Computed values

Within GGA-PBEsol, Zn7Sn3 (C2/m) (remark: without LO-TO splitting) is found to have a highest optical phonon frequency at Γ of 211 cm-1.
Lu$_6$P$_3$TeSe$_2$ (C2/m) was studied in GGA-PBEsol (remark: without LO-TO splitting), where its highest optical phonon frequency at Γ equals 346 cm-1.
MgPbTi2O6 (Pmm2) was studied in PET-OMat-S (machine-learned potential) (remark: without LO-TO splitting), where its highest optical phonon frequency at Γ equals 796 cm-1.
2H delafossite AlAgO$_2$ ((11-20)-plane biaxial strain: -1.5%) was studied in GGA-PBEsol (remark: without LO-TO splitting), where its highest optical phonon frequency at Γ equals 804 cm-1. Experiment gives unstrained AlAgO2 (3-layer polytype, R-3m) a highest zone-centre phonon of 711 cm⁻¹ (powder, Raman).
GaAl3BAs5 (R3m) (-2.25% biaxial strain in the (0001) plane) was studied in GGA-PBEsol (remark: without LO-TO splitting), where its highest optical phonon frequency at Γ equals 635 cm-1.
Within GGA-PBEsol, BiLiRb$_2$ (Cmcm) ((001)-plane biaxial strain: -2%) (remark: without LO-TO splitting) is found to have a highest optical phonon frequency at Γ of 416 cm-1.
Within HSE06, Al2Se2Te (Immm) (remark: without LO-TO splitting) is found to have a highest optical phonon frequency at Γ of 338 cm-1.
Within WC, RuO$_2$ (P4$_2$/mnm) (remark: without LO-TO splitting) is found to have a highest optical phonon frequency at Γ of 730 cm-1. Experiment gives it a highest zone-centre phonon of 716 cm⁻¹ (rutile, single crystal, B2g, highest of Raman-active modes only, Raman scattering).